Computed values

Calculations on MnTe (P63/mmc) with PBEsol (remark: not the ground state) yield a volume per atom of 21 Å³ per atom. As measured, MnTe (Fm-3m) has a volume of 26.73 Å³/atom (diffraction).

Calculations on RuCoAg2Al6 (P3m1) with r²SCAN yield a volume per atom of 16 Å³ per atom.